| formula | space group | case | experimental value | method | result |
|---|---|---|---|---|---|
| Mo2S3Te | P3m1 | -4.5% biaxial strain in the (0001) plane, other dimensions held | - | r2SCAN+D3(BJ) | harmonic mean of the directional hole effective masses 0.842 m₀; E_strain 70.52 meV/atom; half-trace of the in-plane stress tensor (compression negative) -14.04 GPa |
| GaInO3 | P6_3/mmc | - | - | WC | harmonic mean of the directional hole effective masses 1.530 m₀ |
| WSe2 | P6_3/mmc | fixed WS2 cell | WSe2 (monolayer, P63/mmc): hole mass 0.45 m_e (monolayer, temperature dependence of Shubnikov-de Haas oscillation amplitude) | LDA | harmonic mean of the directional hole effective masses 0.842 m₀ |
| Sc2AlGaN4 | P3m1 | - | - | PBEsol | harmonic mean of the directional hole effective masses 4.195 m₀ |